Simulation summary

When TaCoB2 (Pnma) is calculated with r²SCAN, the modulus of rigidity is 194 GPa and the elastic modulus is 483 GPa.
When Y on Ta's site in Li8TaNb7O24 (R3) is calculated with the study of a defect (r²SCAN, against HSE06's band edges), the E_f(defect) at EF = (EV + EC)/2 for the most favorable chemical potentials is 1.98 eV.
We ran r²SCAN on Ni6AlGe (P4/mmm) and found that its cell volume per atom is 11.0 Å3/atom.
We ran the study of doping limits (r²SCAN+rVV10, against HSE06's band edges) on ordered Mg₀.₅Hg₀.₅Se₀.₅S₀.₅ (R3m, rhombohedral) and found that its n-type Fermi-level limit below EC is -0.19 eV, its p-type doping limit relative to the valence band maximum is -0.37 eV and its lower of the n-type and p-type doping limits is -0.37 eV.
We ran r²SCAN on the (1 0 0) surface of Ti₅SiSb₂ (I4/mcm, tetragonal) (remark: on (100), with the saddle 1.06 eV below the gas) and found that its r2SCAN activation energy for H₂O dissociation from the gas phase is 0.00 eV.
We ran r²SCANh on Ca₇Sn₁₆NbO₃₂ (Cm, monoclinic) and found that its crystallographic density Dx is 5.46 g/cm³ and its E_compound − E_competing phases is 168 meV/atom.
When beta-arsenic tritelluride (R3̄m, rhombohedral) is calculated with HSE06 with spin-orbit coupling, the Eg,dir − Eg (HSE06+SOC) is 0.03 eV and the spin–orbit lowering of the HSE06 gap Eg is 0.12 eV.
When CaAu₂P₄ (Fddd, orthorhombic) is calculated with r²SCAN, the crystallographic density Dx is 6.13 g/cm³, the E_compound − E_competing phases is 75 meV/atom and the cohesion energy is 3.65 eV atom⁻¹.
When chromium metaphosphate (P6̄c2, hexagonal) is calculated with r²SCAN+U, the cell volume per atom is 13.6 Å3/atom. Measurements on CrP3O9 (Cc) find a volume of 11.86 Å³/atom (293 K, diffraction).
We ran r²SCAN on Mn₁₃Ge₂ (P1̄, triclinic) and found that its crystallographic density Dx is 6.43 g/cm³, its E_compound − E_competing phases is 51 meV/atom, its cohesion energy is 3.35 eV atom⁻¹ and its density of states at the Fermi energy is 0.52 per eV per atom.
We ran r²SCAN+rVV10 on GeSb₂Se₄ (R3̄m, rhombohedral) and found that its crystallographic density Dx is 5.85 g/cm³ and its cohesion energy is 3.17 eV atom⁻¹.
When LiBaPb₁₁ (C2/m, monoclinic) is calculated with r²SCAN+rVV10, the crystallographic density Dx is 9.95 g/cm³, the E_compound − E_competing phases is 33 meV/atom, the cohesion energy is 3.09 eV atom⁻¹ and the density of states at the Fermi energy is 0.33 per eV per atom.